With HSE, we obtain for CsLiCeCl6 [P-31c] a computed smallest valence-to-conduction band separation at the same k-point of 3.29 eV and a bandgap calculated with spin–orbit coupling (SOC) of 3.21 eV.

With r2SCAN+rVV10, we obtain for CsAlPo2 [C2/c] a computed smallest valence-to-conduction band separation at the same k-point of 2.14 eV and a bandgap calculated with spin–orbit coupling (SOC) of 1.62 eV.

With HSE, we obtain for monoclinic NbON [C2/m] a computed smallest valence-to-conduction band separation at the same k-point of 2.89 eV and a bandgap calculated with spin–orbit coupling (SOC) of 2.69 eV. Measurements on NbON (P21/c) find an optical gap of 2.1 eV (at an unstated temperature, on a film).

Calculations on monoclinic Ag₂Ga₂Te₃S [C2] with GW (G₀W₀@r2SCAN) yield a computed smallest valence-to-conduction band separation at the same k-point of 1.50 eV, a quasiparticle renormalization factor Z at the VBM of 0.76, a renormalisation factor Z at the conduction-band minimum of 0.79, a bandgap calculated with spin–orbit coupling (SOC) of 1.39 eV and a computed SOC-corrected minimum direct gap of 1.39 eV.

With HSE, we obtain for Rb2VCl5F [I4mm] a computed smallest valence-to-conduction band separation at the same k-point of 2.73 eV.

With HSE, we obtain for tetragonal SrCa₂BiP [P4/mmm] a computed smallest valence-to-conduction band separation at the same k-point of 0.39 eV and a bandgap calculated with spin–orbit coupling (SOC) of 0.00 eV.

With HSE, we obtain for orthorhombic La₂InGaSe₅ [Cmc2₁] a computed smallest valence-to-conduction band separation at the same k-point of 1.00 eV and a bandgap calculated with spin–orbit coupling (SOC) of 0.90 eV.

Calculations on K3ScP2 [Ibam] with HSE yield a computed smallest valence-to-conduction band separation at the same k-point of 1.86 eV and a bandgap calculated with spin–orbit coupling (SOC) of 1.86 eV.

Calculations on triclinic YPTeS₃ [P-1] with r2SCAN+rVV10 yield a computed smallest valence-to-conduction band separation at the same k-point of 1.18 eV and a bandgap calculated with spin–orbit coupling (SOC) of 1.06 eV.

With HSE, we obtain for Dy2O3 [R-3c] (remark: 4f levels left out) a computed smallest valence-to-conduction band separation at the same k-point of 6.01 eV. Experimentally, Dy2O3 (Ia-3) has a band gap of 4.9 eV.

Calculations on rhombohedral Tl₃VF₆ [R-3m] with HSE yield a computed smallest valence-to-conduction band separation at the same k-point of 3.61 eV and a bandgap calculated with spin–orbit coupling (SOC) of 3.55 eV.

Calculations on Na3OBr [Pm-3m] with HSE yield a computed smallest valence-to-conduction band separation at the same k-point of 3.38 eV and a bandgap calculated with spin–orbit coupling (SOC) of 3.37 eV.

Calculations on monoclinic Li₂AgNpO₆ [C2/m] with HSE (remark: Its Ag is formally divalent, but has no moment here. Opposed spins weren't tried, and may lie lower and have a far wider gap, so this state and its values may be false) yield a computed smallest valence-to-conduction band separation at the same k-point of 1.91 eV, a bandgap calculated with spin–orbit coupling (SOC) of 1.70 eV and a computed SOC-corrected minimum direct gap of 1.87 eV.

With HSE, we obtain for monoclinic Rb₃Pm₂DyTe₆ [C2/m] (remark: 4f levels left out) a computed smallest valence-to-conduction band separation at the same k-point of 2.52 eV, a bandgap calculated with spin–orbit coupling (SOC) of 1.62 eV and a computed SOC-corrected minimum direct gap of 2.40 eV.

With HSE, we obtain for monoclinic MnS₆F₂ [C2/m] a computed smallest valence-to-conduction band separation at the same k-point of 2.68 eV.

With HSE, we obtain for orthorhombic BaCuScTe₂S [Cmcm] a computed smallest valence-to-conduction band separation at the same k-point of 1.50 eV, a bandgap calculated with spin–orbit coupling (SOC) of 0.86 eV and a computed SOC-corrected minimum direct gap of 1.39 eV.

Calculations on triclinic Ca₄SiN₄ [P-1] with r²SCAN yield a computed smallest valence-to-conduction band separation at the same k-point of 2.12 eV.

With r²SCAN, we obtain for triclinic LiSrAl₃N₄ [P-1] a computed smallest valence-to-conduction band separation at the same k-point of 3.65 eV.

Calculations on triclinic CdIn₂Te₃Se [P1] with r2SCAN+rVV10 yield a computed smallest valence-to-conduction band separation at the same k-point of 1.28 eV and a bandgap calculated with spin–orbit coupling (SOC) of 1.06 eV.

With HSE, we obtain for monoclinic TaMo₂O₈ [Cm] a computed smallest valence-to-conduction band separation at the same k-point of 2.03 eV.

With HSE, we obtain for orthorhombic UO₂I [Cmcm] a computed smallest valence-to-conduction band separation at the same k-point of 1.78 eV.

Calculations on orthorhombic C₁₂H₁₂NaO₁₂Y [C222₁] with HSE yield a computed smallest valence-to-conduction band separation at the same k-point of 3.77 eV and a bandgap calculated with spin–orbit coupling (SOC) of 3.77 eV.

Calculations on orthorhombic KAgS [Pnma] with HSE yield a computed smallest valence-to-conduction band separation at the same k-point of 3.31 eV and a bandgap calculated with spin–orbit coupling (SOC) of 3.23 eV.

With HSE, we obtain for TeOF2 [Pca21] a computed smallest valence-to-conduction band separation at the same k-point of 4.69 eV, a bandgap calculated with spin–orbit coupling (SOC) of 4.60 eV and a computed SOC-corrected minimum direct gap of 4.60 eV.